{"compound": "MgBeZnSe3", "space_group": "P3m1", "system": "under +2.4% shear between [1-100] and [0001]", "method": "N12", "mean high-frequency relative permittivity": 5.834, "n∞ (orientational average)": 2.415}
{"compound": "SnPtO4", "space_group": "Cmmm", "method": "r²SCAN", "atomic volume [A^3/atom]": 11.6}
{"compound": "Ag3Ga2", "space_group": "P-3m1", "method": "HSE", "average DOS within approximately ±0.2 eV of the Fermi level [states/eV per atom]": 0.200}
{"compound": "TaRu2Si", "space_group": "P4/mmm", "method": "SCAN+rVV10", "theoretical band gap Eg [eV]": 0.00}
{"compound": "RhNiAl2", "space_group": "Cmmm", "method": "GGA-PBEsol", "wavenumber of the lowest-lying optical phonon at the Brillouin zone centre (negative if imaginary) [cm^-1]": 123.4}
{"compound": "CuZr2", "space_group": "C2/m", "method": "HSE", "atomic volume [A^3/atom]": 19.6, "experiment": "CuZr2 (I4/mmm): volume = 19.33 Å³/atom (diffraction)"}
{"compound": "NiCu2Sn", "space_group": "Amm2", "method": "PET-OMat-S (machine-learned potential)", "E_f [eV/atom]": -0.06, "experiment": "NiCu2Sn (alloy, Fm-3m): formation enthalpy = -56.39 kJ/mol (298 K, tin solution drop calorimetry)"}
{"compound": "MoCuAl2", "space_group": "P4/mmm", "method": "EAM (force field)", "remark": "doubtful: it relaxed to a cell whose proportions differ from the given one's by over 8%", "wavenumber of the lowest-lying optical phonon at the Brillouin zone centre (negative if imaginary) [cm^-1]": 122.6}
{"compound": "ZrV5O3", "space_group": "P31m", "system": "at the lattice parameters of ZrAg5O3", "method": "r²SCAN", "mean distance to the closest neighbouring atom [Å]": 2.229, "mean first-shell distance at the V site [Å]": 2.861}
{"compound": "Be2PN3", "space_group": "Cmc21", "system": "at 10 GPa", "method": "GGA-PBEsol", "wavenumber of the lowest-lying optical phonon at the Brillouin zone centre (negative if imaginary) [cm^-1]": 315.9, "mean high-frequency relative permittivity": 4.655, "n∞ (orientational average)": 2.158}
{"compound": "K2HgSe2", "space_group": "I4/mmm", "method": "DFT-LDA", "CBM effective mass [m0]": 0.35}
{"compound": "SrPt2Cd3", "space_group": "P6/mmm", "method": "HSE", "E_f [eV/atom]": -0.54}
{"compound": "AlGeO3", "space_group": "P-31m", "method": "HSE", "theoretical smallest direct gap [eV]": 5.039}
{"compound": "PdCuZn", "space_group": "I4mm", "method": "AM05", "average DOS within approximately ±0.2 eV of the Fermi level [states/eV per atom]": 0.336, "average vF [10⁵ m/s]": 7.328}
{"compound": "Hf2ZrZn3Al6", "space_group": "C2/m", "method": "WC", "E_f [eV/atom]": -0.43}
{"compound": "AgCuHgSnTe4", "space_group": "I-4", "method": "DFT-LDA", "atomic volume [A^3/atom]": 30.6}
{"compound": "ordered HgSe0.4Te0.6", "space_group": "R3m", "method": "DFT-LDA", "remark": "without LO-TO splitting", "highest Γ-point phonon frequency [cm^-1]": 173}
{"compound": "LiBSiS4", "space_group": "I-4", "method": "HSE", "theoretical band gap Eg [eV]": 4.06}
{"compound": "TlGaPBi", "space_group": "Cc", "method": "MACE-MPA-0 (machine-learned potential)", "atomic volume [A^3/atom]": 29.9}
{"compound": "SnSiO3", "space_group": "R-3", "method": "r2SCAN-L", "E_f [eV/atom]": -2.22}
{"compound": "ZnHgSe2", "space_group": "P3m1", "method": "DFT-LDA", "atomic volume [A^3/atom]": 24.9}
{"compound": "Cu2PS4", "space_group": "I-42m", "method": "HSE", "theoretical band gap Eg [eV]": 0.00}
{"compound": "tetragonal rutile SnO2", "system": "-0.8% axial strain in the [110] direction", "method": "HSE", "theoretical smallest direct gap [eV]": 2.975, "energy difference ΔE with respect to the unstrained lattice [meV per atom]": 0.893, "applied uniaxial stress (σ > 0 for tension) [GPa]": -2.990, "experiment": "SnO2 (P42/mnm): band gap = 3.5 eV (n-type electrode)"}
{"compound": "NiAs-type AuSn", "system": "-1% axial strain in the [0001] direction", "method": "r²SCAN", "cell length a [Å]": 4.371, "unit-cell parameter c [Å]": 5.526, "density [g cm⁻³]": 11.47, "mean distance to the closest neighbouring atom [Å]": 2.820, "smallest first-neighbour distance of gold [Å]": 2.763, "largest Au–ligand distance in the first coordination shell [Å]": 2.877, "experiment": "unstrained AuSn (NiAs type, P63/mmc): a = 4.31, c = 5.51 Å; unstrained AuSn (δ, P63/mmc): density = 11700 kg/m³"}